Computed values

Calculations on V₂PdSi₂ (space group P4/mbm, tetragonal) with PET-OMat-S (machine-learned potential) yield a volume of 14 Å³ per atom.
Calculations on C₂₄H₅₆BiI₉N₄ (space group P1̄, triclinic) with r2SCAN (remark: doubtful: the cell isn't fully relaxed) yield a volume of 13 Å³ per atom. In the lab, it shows a volume of 12.49 Å³/atom (290 K, diffraction).
With HSE06, we obtain for InAl₅SbAs₅ (space group P3m1, trigonal) (under 4 GPa pressure) a volume of 24 Å³ per atom.
Calculations on Be₂SnPbAs₄ (space group I4̄, tetragonal) with PBEsol yield a volume of 22 Å³ per atom.
With SevenNet-0 (machine-learned potential), we obtain for TiHf5NiPt (space group Pmm2) a volume of 19 Å³ per atom.
Calculations on AlAsS4 (space group I-4) with SCAN+rVV10 yield a volume of 23 Å³ per atom.
Calculations on MgGe₂ (space group R3̄m, rhombohedral) with PBEsol yield a volume of 21 Å³ per atom.
With PET-OMat-S (machine-learned potential), we obtain for MoRh₄Cu (space group I422, tetragonal) a volume of 15 Å³ per atom.
Calculations on Co₂Cu₅Ni₅ (space group C2/m, monoclinic) ((001) plane strained biaxially by -0.75%) with r2SCAN yield a volume of 11 Å³ per atom.
Calculations on C₃Se₈ (space group P1̄, triclinic) (under 2 GPa pressure) with r²SCAN+D3(BJ) yield a volume of 21 Å³ per atom.
Calculations on cubic antiperovskite Sr₃SnO with PBEsol yield a volume of 26 Å³ per atom.
With SevenNet-0 (machine-learned potential), we obtain for La₂Y₃LuO₉ (space group P3m1, trigonal) a volume of 15 Å³ per atom.
With r2SCAN, we obtain for Ru4CoIr7 (space group C2) (-3.6% uniaxial strain along [010]) a volume of 13 Å³ per atom.
Calculations on Sc₂O₃ (space group P6₃mc, hexagonal) (under 12 GPa pressure) with r2SCAN yield a volume of 11 Å³ per atom. Experimentally, Sc2O3 (Ia-3) at ambient pressure has a volume of 11.89 Å³/atom (296 K, diffraction).
With PBEsol, we obtain for MnRh7 (space group Fm-3m) a volume of 13 Å³ per atom.
Calculations on Sr₄CuAuAs₂ (space group P4/mmm, tetragonal) (33% unlike-species pairs, P4/mmm ordering) with PBEsol yield a volume of 26 Å³ per atom.
Calculations on Sc3N (space group R-3c) with r2SCAN yield a volume of 18 Å³ per atom.
With HSE06, we obtain for C₁₃H₁₁Br₂N₂Sb (space group Cm, monoclinic) ((001) plane strained biaxially by +2%) a volume of 15 Å³ per atom. Measurements on unstrained C13H11Br2N2Sb (Cm) find a volume of 12.23 Å³/atom (120 K, diffraction).
With SCAN, we obtain for GeSi₅ (space group P3̄m1, trigonal) a volume of 20 Å³ per atom.
With EAM (force field), we obtain for Ta₂Pt₉Ni (space group P4/mmm, tetragonal) a volume of 15 Å³ per atom.
With SevenNet-l3i5 (machine-learned potential), we obtain for Mg3SnSi2O8 (space group C2/m) a volume of 13 Å³ per atom.
With r²SCAN+rVV10, we obtain for MoPtSe₃Te (space group Cm, monoclinic) (under 1.5 GPa pressure) a volume of 22 Å³ per atom.
Calculations on V₄TiC₅ (space group R3̄m, rhombohedral) with PBEsol yield a volume of 9 Å³ per atom.
With r2SCAN, we obtain for LuAgPb (space group P6₃mc, hexagonal) a volume of 24 Å³ per atom.